Computed values

Task: estimate the r²SCAN result for iridium disulfide (Pnma).
Answer: unit-cell parameter a 19.947 angstrom, b 3.580 angstrom and length of lattice vector c 5.655 angstrom
In experiments on IrS2 (Pnma), a = 19.791, b = 3.567, c = 5.624 Å (diffraction, on the paper's own axes).

Q: What does AM05 give for CuFeS2 (I-42d) (remark: without LO-TO splitting)?
A: The highest phonon wavenumber at q = 0 (without LO–TO splitting) is 384 cm-1.